Simulation summary

1. Ga2At3 (I41/amd), +1.5% biaxial strain in the (110) plane: LDA computed bandgap 0.0 eV
2. trigonal Ba3Bi2 (P-3m1): GGA-PBEsol (remark: doubtful: the gap is so narrow that the bands may be crossed or inverted) computed bandgap 0.1 eV
3. WMoSiGe3 (Cm), +1% uniaxial strain along [100]: HSE06 computed bandgap 0.0 eV
4. trigonal InAl2NP2 (P3m1), pressure: 16 GPa: GGA-PBEsol computed bandgap 0.2 eV
5. Mg2CdZnO4 (R-3m), +2% uniaxial strain along [0001]: HSE06 computed bandgap 3.3 eV
6. rhombohedral Cd7S5Te2 (R3m): HSE03 computed bandgap 0.5 eV
7. monoclinic ZrSnS4 (Cm): HISS computed bandgap 2.2 eV
8. L12 AuNi3: LDA computed bandgap 0.0 eV
9. La2Hf2O7 (C2/m): GGA-PBEsol computed bandgap 4.1 eV [observed: La2Hf2O7 (Fd-3m): band gap = 5.6 eV (film, photoconductivity)]
10. orthorhombic copper indium ditelluride (CuInTe2) (Pmn21): HSE06 computed bandgap 0.3 eV [observed: CuInTe2 (I-42d): band gap = 1.0 eV]
11. Sc2InGaS6 (Pm): DD-PBE0 computed bandgap 3.0 eV
12. 4H-germanium (P63/mmc), +1.2% (11-20) biaxial strain: HSE12s computed bandgap 0.5 eV
13. monoclinic ordered Al1.5In0.5S3 (Cm), +3% (001) biaxial strain: CAM-B3LYP computed bandgap 6.4 eV
14. monoclinic Cs2SrCd2S4 (C2/m), at the lattice parameters of Cs2SrZn2S4: LDA computed bandgap 1.8 eV
15. Zr2Rh6B (Fm-3m): HSE06 computed bandgap 0.0 eV
16. trigonal WRuN2 (P3m1): HSE06 (remark: doubtful: it relaxed to a cell whose proportions differ from the given one's by over 8%) computed bandgap 0.0 eV